Simulation summary

Within r²SCANh, CdS2O7 [P21/c, No. 14] is found to have a cell volume per atom of 14.0 Å3/atom.
CrBrCl [C2/c, No. 15] was studied in r²SCAN+U, where its cell volume per atom equals 26.1 Å3/atom.
Cu3Co4O12 [Im-3] was studied in GGA-PBE, where its cell volume per atom equals 9.4 Å3/atom.
In the lab, EuRbS2 (R-3m) shows a volume of 28.12 Å³/atom (293 K, diffraction). EuRbS2 [R-3m, No. 166] was studied in GGA-PBE, where its cell volume per atom equals 29.4 Å3/atom.
YbTm2CO2 [P-3m1, No. 164] was studied in r²SCAN, where its cell volume per atom equals 14.1 Å3/atom.
Within r²SCAN, Ac7CoN2 [P-3m1] is found to have a cell volume per atom of 32.8 Å3/atom.
Within GGA-PBE, Bi2NbTa [P4mm, No. 99] is found to have a cell volume per atom of 25.6 Å3/atom.
CsIn4S5 [C2/m] was studied in r²SCAN, where its cell volume per atom equals 27.0 Å3/atom.
Experimentally, Ba4NaB3N6 (Im-3m) has a volume of 17.72 Å³/atom (diffraction). Within r²SCAN, Ba4NaB3N6 [Im-3m, No. 229] is found to have a cell volume per atom of 17.7 Å3/atom.
Within r²SCAN, Sn2GeSbAs [P-3m1, No. 164] is found to have a cell volume per atom of 31.0 Å3/atom.
Si2Te3I2 [C2/m, No. 12] was studied in r²SCAN+D4, where its cell volume per atom equals 39.2 Å3/atom.
Within GGA-PBE, Th3P4-type Np3As4 is found to have a cell volume per atom of 22.0 Å3/atom.